- Hf2TaNbS8 (P3m1): vdW-DF2 atomic volume 23.1 Å3/atom
- MnAl (P4/mmm): OFR2 atomic volume 12.9 Å3/atom
- In2GaP3 (C2/m): PBEsol atomic volume 19.8 Å3/atom
- Pb5HgS6 (C2/m), -1.6% biaxial strain in the (001) plane: PET-MAD-S 1.6 (machine-learned potential) atomic volume 25.5 Å3/atom
- CrTe2 (No. 58): PBEsol (remark: not the ground state) atomic volume 23.1 Å3/atom
- NbRuO4 (No. 65): PET-OMat-S (machine-learned potential) atomic volume 11.5 Å3/atom
- MgCoCu2B (P4/mmm): r2SCAN atomic volume 11.8 Å3/atom
- GeS2 (I-42d): HSE06 atomic volume 24.7 Å3/atom [experiment: volume 22.88 Å³/atom (diffraction)]
- Ti4NbCN4 (No. 160): r2SCAN atomic volume 9.9 Å3/atom
- Sr6IrO (No. 162), uniaxial strain ε = -0.8% along [0001]: PET-OMAD-S (machine-learned potential) atomic volume 38.6 Å3/atom
- SrMg2Hg6 (No. 71): HSE06 atomic volume 25.3 Å3/atom
- Ag2CuAl (No. 123): PBEsol atomic volume 14.9 Å3/atom
- XeF2 (I4/mmm): HSE06+D3 atomic volume 23.0 Å3/atom
- Mg2CrTaN4 (No. 10), uniaxial strain ε = +0.75% along [100]: PBEsol atomic volume 9.9 Å3/atom
- CaNi2Sb2O4Se2 (I4/mmm), +2.4% uniaxial strain along [110]: r2SCAN+rVV10 atomic volume 16.4 Å3/atom
- LiScPb2O6 (No. 146): HSE06 atomic volume 12.5 Å3/atom
- ordered Hf1.5Ti0.5Pt3 (No. 38): PET-OMat-S (machine-learned potential) atomic volume 17.4 Å3/atom
- SrRu2Pb2 (No. 139): LDA atomic volume 23.3 Å3/atom
- BaNiF6 (No. 166), biaxially strained by +4.5% in the (0001) plane: r2SCAN atomic volume 14.4 Å3/atom
- Ba4Mg4AlGa3 (I4mm), +1.5% uniaxial strain along [110]: r2SCAN atomic volume 31.1 Å3/atom
- Ir4Pt6Ni2CuAu3 (No. 1): PBEsol atomic volume 14.4 Å3/atom
- Ti2MoCo6Al3 (P4/mmm): MACE-MPA-0 (machine-learned potential) atomic volume 12.4 Å3/atom
- Ti2FeNi9 (No. 123): EAM (force field) atomic volume 11.8 Å3/atom
- HfTaW6S12Se4 (No. 44), under 0.5 GPa pressure: rVV10 atomic volume 19.6 Å3/atom